Within GW (G₀W₀@PBE), MgZnO2 [R3m] is found to have a theoretical band gap of 3.41 eV. As measured, MgZnO2 (alloy, P63mc) has a band gap of 4.5 eV (film). Within DFT (PBE), ScZr2C3 [I4/mmm, tetragonal] (+4.5% biaxial strain in the (110) plane, other dimensions held) is found to have a theoretical band gap of 0.00 eV. HgZn2SeTe2 [P3m1, trigonal] was studied in mBJ, where its theoretical band gap equals 0.74 eV. Ga2O3 [R3m] (on the lattice of Al2O3) was studied in DFT (PBE), where its theoretical band gap equals 2.96 eV. Experimentally, unstrained Ga2O3 (C2/m) has a band gap of 4.9 eV (bulk). A sheet of MoSSe (+0.5% biaxial strain in its plane) was studied in HSE06@PBE, where its theoretical band gap equals 2.00 eV. Within AM05, Li4AsH [I4_1/a, tetragonal] is found to have a theoretical band gap of 0.93 eV. rutile HfO2 was studied in HSE06 hybrid DFT, where its theoretical band gap equals 5.52 eV. In experiments on HfO2 (monoclinic, P21/c), the band gap is 5.7 eV. CaIrO3-type NaCoF3 was studied in DFT (PBE), where its theoretical band gap equals 0.00 eV. Within HSE06@PBE, SrPbHf2O6 [P4/mmm, tetragonal] is found to have a theoretical band gap of 4.61 eV. Within DFT (PBEsol), InBiS [P3m1, trigonal] is found to have a theoretical band gap of 0.00 eV. Within GLLB-SC, MgCdHg2S4 [Pmm2, orthorhombic] is found to have a theoretical band gap of 1.71 eV. Within GW (G₀W₀@PBE), Al2AsSb [R3m, rhombohedral] (+2% biaxial strain in the (11-20) plane) is found to have a theoretical band gap of 0.87 eV.